Q: What does DFT-r2SCAN give for WHf₂C₃(131) surface [C2/m, No. 12]?
A: The surface energy σ is 1.6 J/m^2.

Task: estimate the DFT-HSE06 result for BiSr₄LiNaAsTe₂ [Pmmn, No. 59].
Answer: calculated smallest direct gap 1.68 eV and calculated SOC-corrected band gap 1.28 eV

Task: estimate the DFT-r2SCAN result for Zr₂₁Sc₁₅B₄C₃₆ [P4/mmm, No. 123].
Answer: formation energy from the elements -0.8 eV atom⁻¹

Q: What does DFT-HSE06 give for Sc₃La₅O₁₂ [P1̄, No. 2]?
A: The formation energy from the elements is -3.6 eV atom⁻¹.

Q: What does DFT-r2SCAN give for NiHf2S4 [P-3m1]?
A: The D_calc is 6.80 g/cm³, the energy above the convex hull of competing phases is 23 meV/atom, the E_coh is 5.69 eV atom⁻¹ and the D(EF) is 0.02 per eV per atom.

Task: estimate the DFT-r2SCAN result for Pd₃LaSi(111) surface [P4mm, No. 99].
Answer: surface energy σ 1.2 J/m^2

Q: What does r2SCAN+rVV10 give for Ti₅LiO₄ [P6₃/mmc, No. 194]?
A: The average volume per atom is 11 Å³/atom.

Q: What does r2SCAN+U+rVV10 give for NiBF₅(101) surface [I4̄, No. 82]?
A: The surface energy σ is 0.4 J/m^2.

Task: estimate the DFT-r2SCAN result for cesium orthotitanate [I4̄, No. 82].
Answer: formation energy from the elements -2.2 eV atom⁻¹

Task: estimate the r2SCAN+U (on a learned potential's structures, which DFT didn't relax again where its forces were small, with any size correction from that potential's own relaxations) result for CuCoO2 [C2/m] (remark: here with no correction for the supercell's size).
Answer: migration energy for vacancy-mediated O diffusion along the most favorable pathway 1.21 eV

Q: What does BEEF-vdW give for Ni₂ZrTm₂ [P1̄, No. 2] (remark: 4f moments left out)?
A: The magnetization M is 0.0 μB per atom.

Task: estimate the DFT-r2SCAN result for InHfRh₂ [I4/mmm, No. 139].
Answer: magnetization M 0.0 μB per atom

Q: What does r2SCAN+rVV10 give for tetragonal scheelite bismuth vanadium tetraoxide [I4₁/a, No. 88]?
A: The average volume per atom is 13 Å³/atom.
Measurements on BiVO4 (Pbcn) find a volume of 13.51 Å³/atom (diffraction).

Task: estimate the DFT-HSE06 result for PdCaO₃ [P2₁/m, No. 11].
Answer: calculated band-gap energy 1.8 eV

Q: What does r2SCAN+rVV10, against HSE06's band edges give for a Pd dopant on an Ag site in SnAg₂CaO₄ [C2/c, No. 15]?
A: The donor depth below Ec is 1.68 eV, the EA − EV is 1.81 eV, the deepest defect level measured from the nearest band edge is 0.66 eV, the photon energy at the acceptor emission maximum is 1.48 eV and the defect capture barrier Eb (classical) is 2.67 eV.

Q: What does DFT-r2SCAN give for SnGaCo₂Ge [P3m1, No. 156]?
A: The D_calc is 8.56 g/cm³, the E_coh is 3.88 eV atom⁻¹ and the D(EF) is 0.337 per eV per atom.

Task: estimate the r2SCAN+rVV10 result for BiLa₇O₁₂ [Pa3̄, No. 205].
Answer: B0 122 GPa

Task: estimate the DFT-r2SCAN result for InCuIrY(110) surface [F4̄3m, No. 216].
Answer: vacuum work function 3.8 eV

Q: What does DD-r2SCANH with spin-orbit coupling give for strontium hexafluorogermanate [R3̄, No. 148]?
A: The calculated band-gap energy is 12.2 eV.

Task: estimate the DFT-r2SCAN result for Ir₂Mo₂N [P6₃/mmc, No. 194].
Answer: D_calc 15.31 g/cm³, energy above the convex hull of competing phases 42 meV/atom, E_coh 6.46 eV atom⁻¹ and D(EF) 0.44 per eV per atom

Task: estimate the DFT-r2SCAN result for Ti₂LiO₄ spinel(100) surface (remark: on (100), next to O and Ti).
Answer: r²SCAN barrier height Eb for dissociative chemisorption of gaseous H₂ 0.64 eV, Ea(H₂* dissociation, r2SCAN) 0.77 eV, r2SCAN TS energy for H₂ dissociation relative to the gas-phase molecule and clean surface 0.64 eV and r2SCAN energy of H₂ fragments coadsorbed on neighboring sites 0.36 eV

Task: estimate the r2SCAN+rVV10 result for the neutral Ge vacancy in BiGeTe₃ [C2/m, No. 12] (germanium chemical potential at its upper limit).
Answer: formation energy E_f 1.7 eV

Task: estimate the DFT-r2SCAN result for Tc₈CrW₃Si₄ [Pm3̄m, No. 221].
Answer: magnetization M 0.0 μB per atom

Task: estimate the DFT-HSE06 result for K3NaSn2O6 [C2/m].
Answer: calculated band-gap energy 4.3 eV

Q: What does DFT-HSE06 give for CmSi62P [R3m]?
A: The calculated band-gap energy is 0.8 eV.

Q: What does r2SCAN+rVV10 give for Ca₈H₁₆TeO₁₅ [Cm, No. 8]?
A: The magnetization M is 0.0 μB per atom.

Task: estimate the DFT-r2SCAN result for MnTa₄₈Si₁₅ [P1, No. 1].
Answer: formation energy from the elements -0.4 eV atom⁻¹

Task: estimate the DFT-r2SCAN result for Ga₂SrB₂O₇ [Cmcm, No. 63].
Answer: magnetization M 0.0 μB per atom

Task: estimate the r2SCAN+rVV10 result for the (0001) surface of NbBe3 [R-3m].
Answer: surface energy σ 2.9 J/m^2

Q: What does DFT-r2SCAN give for MgBe2H6 [Ibam]?
A: The formation energy from the elements is -0.1 eV atom⁻¹.

Q: What does G0W0 from r2SCAN give for Ra₂PO₂N₂H [Pnma, No. 62]?
A: The calculated electronic energy gap Eg in the G0W0 approximation is 5.10 eV.

Task: estimate the DFT-PBEsol result for Hf₂N₂Te [I4/mmm, No. 139].
Answer: B0 106 GPa